Simulation summary

| Compound | Symmetry | System | lab value | Functional | Remark | Result |
|---|---|---|---|---|---|---|
| orthorhombic CaZrO3 | Pnma | +0.8% uniaxial strain along [010] | unstrained CaZrO3 (Pnma): volume = 12.87 Å³/atom (diffraction) | PBEsol | - | volume 13 Å³ per atom |
| Mg3BN3 | P4/mmm, No. 123 | under biaxial strain of +1.5% in the (100) plane, other dimensions fixed | - | PET-MAD-S 1.6 (machine-learned potential) | - | energy relative to the unstrained cell 4.830 meV/atom; mean in-plane stress, positive in tension 4.687 GPa |
| SrMgAg5 | I-4m2, No. 119 | +0.5% (001) biaxial strain | - | r²SCAN+SOC | - | density of states within about 0.2 eV of the Fermi level 0.367 states/eV per atom |
| Ga4AlAs2Sb3 | Imm2, No. 44 | - | - | PET-OMAD-S (machine-learned potential) | without LO-TO splitting | highest zone-center phonon 333 cm⁻¹ |
| AgNaZnSiTe4 | I-4 | - | - | HSE06 | - | computed band gap 1.2 eV |
| BaAl2O4 | P6322 | +2.4% biaxial strain in the (0001) plane | - | r2SCAN | - | electron effective mass 0.45 electron masses |
| Fe3InSn2 | P6/mmm, No. 191 | P = 8 GPa | - | PBEsol | - | magnetic moment 0.0 μB per atom |
| Ba2UAu2S5 | C2/m, No. 12 | - | - | PET-OMat-S+D3(BJ) (machine-learned potential) | - | formation energy -1.3 eV per atom |
| Cu2SnSe2Te | Imm2, No. 44 | - | - | r2SCAN | - | volume 25 Å³ per atom |
| NpSi2 | C2/c, No. 15 | +3.6% axial strain in the [010] direction | - | r2SCAN | - | magnetic moment 0.0 μB per atom |
| NbVRu4Zn2 | P4/mmm | +1% uniaxial strain along [110] | - | r2SCAN | - | volume 14 Å³ per atom |
| SiF4 | I-43m | - | - | HSE06+D3 | - | Poisson's ratio (Hill average) 0.305 |